Simulation summary

At the DFT-PBEsol level, Nb3Co2Rh (Cm) (at 3 GPa) shows a cell volume per atom of 14.0 Å³/atom.
At the DFT-r2SCAN level, Ge4Si5C3 (P3m1) (+0.8% biaxial strain in the (0001) plane) shows a cell volume per atom of 16.1 Å³/atom.
At the PET-OMat-S (machine-learned potential) level, Hf4MoIr3 (I4/mmm) shows a cell volume per atom of 17.6 Å³/atom.
According to DFT-r2SCAN, Fr3HI2 (P-3m1) has a cell volume per atom of 52.7 Å³/atom.
According to DFT-PBEsol, Ag4TeO4S (P2_13) (at 10 GPa) has a cell volume per atom of 14.2 Å³/atom.
At the DFT-r2SCAN level, Ge3Si6C (R3m) (-1% biaxial strain in the (0001) plane) shows a cell volume per atom of 18.6 Å³/atom.
At the DFT-PBEsol level, PbCd2Se3 (C2/c) shows a cell volume per atom of 24.1 Å³/atom.
According to DFT-PBEsol, Sc3Zr2Co2 (C2/m) (at 12 GPa) has a cell volume per atom of 16.8 Å³/atom.
According to SevenNet-l3i5 (machine-learned potential), NbRu3O8 (C2/m) (-1% biaxial strain in the (001) plane) has a cell volume per atom of 11.2 Å³/atom.
According to rVV10, TiCr2S6 (C2/m) (-1.5% uniaxial strain along [010]) has a cell volume per atom of 18.1 Å³/atom.
According to DFT-r2SCAN, TiTa2SiC4 (R3m) has a cell volume per atom of 10.3 Å³/atom.
At the DFT-r2SCAN level, IrAg7 (Fm-3m) (at 12 GPa) shows a cell volume per atom of 15.5 Å³/atom.
At the DFT-r2SCAN level, CdGd3O (R-3m) (-2% uniaxial strain along [0001]) shows a cell volume per atom of 22.4 Å³/atom.
According to DFT-r2SCAN, Ir2NiSn (P4/mmm) has a cell volume per atom of 14.6 Å³/atom.
According to PET-OMAD-S+D3(BJ) (machine-learned potential), In3Al2B3P8 (P222) (-1% biaxial strain in the (010) plane) has a cell volume per atom of 17.6 Å³/atom.
At the SevenNet-l3i5 (machine-learned potential) level, VFeCoGa (F-43m) (-0.8% uniaxial strain along [001]) shows a cell volume per atom of 11.8 Å³/atom.
At the PET-OMAD-S (machine-learned potential) level, Mg2CdZnS4 (P3m1) (P3m1 order with 40% unlike pairs) shows a cell volume per atom of 22.2 Å³/atom.
At the DFT-r2SCAN level, VFe2Al (Fm-3m) shows a cell volume per atom of 11.3 Å³/atom.
At the DFT-PBEsol level, ordered CsRbAgP0.5As0.5 (Pm) shows a cell volume per atom of 32.7 Å³/atom.
According to DFT (LDA), Pt2In3 (P-3m1) has a cell volume per atom of 19.4 Å³/atom.
According to DFT-PBEsol, Sr2PtO4 (Cmmm) has a cell volume per atom of 16.6 Å³/atom.
At the MACE-MPA-0+D3(BJ) (machine-learned potential) level, KLaZrSnO6 (P-42c) shows a cell volume per atom of 13.7 Å³/atom.
At the PET-OMAD-S (machine-learned potential) level, ordered Ga0.5Al0.5P0.5Sb0.5 (P-4m2) shows a cell volume per atom of 24.2 Å³/atom.
Measurements on WN (P-6m2) find a volume of 10.23 Å³/atom (diffraction). At the DFT-PBEsol level, δ-WN shows a cell volume per atom of 10.1 Å³/atom.
According to DFT-PBEsol, CsKCu2C4 (P4/mmm) (+1% biaxial strain in the (001) plane) has a cell volume per atom of 25.8 Å³/atom.
According to AM05, InGa2Al3As6 (P3m1) has a cell volume per atom of 24.2 Å³/atom.
According to DFT-r2SCAN, Sr2CoB2O6 (C2/m) has a cell volume per atom of 11.4 Å³/atom.
At the DFT-r2SCAN level, SrIr2In9 (P6/mmm) shows a cell volume per atom of 24.5 Å³/atom.
According to DFT (LDA), NiAgAl2 (Fm-3m) has a cell volume per atom of 13.3 Å³/atom.
According to DFT-PBEsol, Y3O (R-3c) has a cell volume per atom of 22.3 Å³/atom.
According to DFT-r2SCAN, V8Au (I4/mmm) has a cell volume per atom of 13.7 Å³/atom.
According to rVV10, Mo3Se2Te4 (P-6m2) has a cell volume per atom of 25.4 Å³/atom.